compound & symmetry & case & method & remark & result & expt. \\
\hline
In₄Ga₂P₃As₃ & P3m1, No. 156 & under 4 GPa & HSE & - & cell volume per atom 24 Å³ per atom & - \\
MgP₄ & P2₁/c, No. 14 & - & HISS & - & theoretical minimum vertical band gap 1.598 eV & - \\
Ti₂CuAl & P4/mmm, No. 123 & - & r²SCAN & - & lowest optical-branch frequency at the BZ center (negative for an imaginary mode) 164.0 cm⁻¹ & - \\
Ca₃LaFe₄C₄ & I4mm, No. 107 & - & r²SCAN & - & theoretical E_gap 0.0 eV & - \\
Cd₂SeTe & I4̄2d, No. 122 & - & GGA-PBEsol & - & cell volume per atom 31 Å³ per atom & - \\
LiRhS₂ & P3̄m1, No. 164 & +3% shear deformation between [0001] and [11̄00] & HSE & - & theoretical E_gap 1.8 eV & - \\
CaLaPdAg & Amm2, No. 38 & - & MACE-MPA-0 (machine-learned potential) & - & cell volume per atom 26 Å³ per atom & - \\
Ga₅Sn & Cmmm, No. 65 & - & r²SCAN & - & ρ 6.588 g/cm³; mean distance to the closest neighbouring atom 2.932 Å; unit-cell parameter a 4.297 Å; length of lattice vector b 12.56 Å; unit-cell edge length c 4.365 Å; average distance from the Ga site to its 12 nearest neighbors 3.021 Å & - \\
TiNH & F4̄3m, No. 216 & - & HSE & without LO-TO splitting & highest Γ-point phonon frequency 1162 cm⁻¹ & - \\
Y3Ru2Au & P4/mmm & -1.5% uniaxial strain along [100] & PBEsol+DMFT & - & largest long-lived d-shell local moment in the paramagnetic state 0.027 μB; maximum equal-time d-shell moment 1.452 μB; quasiparticle mass enhancement factor m*/mb 1.085 & - \\
3R-WS₂ & R3m, No. 160 & - & r2SCAN+D3(BJ) & - & cell volume per atom 18 Å³ per atom & volume = 17.74 Å³/atom (diffraction) \\
1T-TaSe₂ & - & - & r2SCAN+rVV10 & - & cell volume per atom 22 Å³ per atom & TaSe2 (P63/mmc): volume = 21.58 Å³/atom (diffraction) \\